Simulation summary

Task: estimate the r2SCAN+rVV10 result for Ru2Ho5Te2 (Cmce, #64).
Answer: volume 25 Å³ per atom

Task: estimate the r2SCAN result for W2O5 (P-1, #2).
Answer: volume 12 Å³ per atom

Q: What does r2SCAN give for Hf2MnCdO7 (Cmcm, #63)?
A: The volume is 11 Å³ per atom.

Task: estimate the r2SCAN result for K2Mg[B6O7(OH)6]2·4H2O (P-1, #2).
Answer: volume 9 Å³ per atom

Task: estimate the PBEsol result for SnK2S3 (P-1, #2).
Answer: volume 29 Å³ per atom

Q: What does r2SCAN give for InGa5O6H6F12 (P-1, #2) (nonmagnetic calculation)?
A: The volume is 10 Å³ per atom.

Task: estimate the r2SCAN result for Ni2UP2 (I4/mmm, #139).
Answer: volume 14 Å³ per atom

Q: What does r2SCAN give for Ni5Ir10Au3 (P-3m1)?
A: The volume is 14 Å³ per atom.

Q: What does r2SCAN give for Al8Sr2C7 (R-3m, #166)?
A: The volume is 13 Å³ per atom.

Task: estimate the r2SCAN+rVV10 result for LiNO3 (P4332, #212).
Answer: volume 16 Å³ per atom

Task: estimate the r2SCAN+D4 result for Sb2Te2S (R-3m, #166).
Answer: volume 30 Å³ per atom

Task: estimate the r2SCAN+U+rVV10 result for Fe9Si13O38H9N (P1, #1).
Answer: volume 12 Å³ per atom

Task: estimate the rev-vdW-DF2 result for OsTe2 (Pnnm, #58).
Answer: volume 23 Å³ per atom
When OsTe2 (Pa-3) is measured, the volume is 21.81 Å³/atom (diffraction).

Q: What does r2SCAN give for InMg2CuTe4 (I-42m, #121)?
A: The volume is 32 Å³ per atom.

Task: estimate the r2SCAN result for Rb5Ti12N18 (P2/m).
Answer: volume 13 Å³ per atom

Task: estimate the r2SCAN result for Cu8Tb3CsGe8 (P4/mmm, #123).
Answer: volume 19 Å³ per atom